First-principles data

| Formula | Symmetry | experiment | Functional | Volume per atom [A^3/atom] |
|---|---|---|---|---|
| C6H14N2 | P21/c | volume = 8.18 Å³/atom (220 K, diffraction) | r2SCAN+rVV10 | 7.5 |
| YIrPdGe2 | I-4m2 | - | r2SCAN meta-GGA | 17.8 |
| Y4Pd6Pt7 | Im-3m | - | r2SCAN meta-GGA | 17.9 |
| NaAgSr2Cl6 | R3 | - | r2SCAN+rVV10 | 27.6 |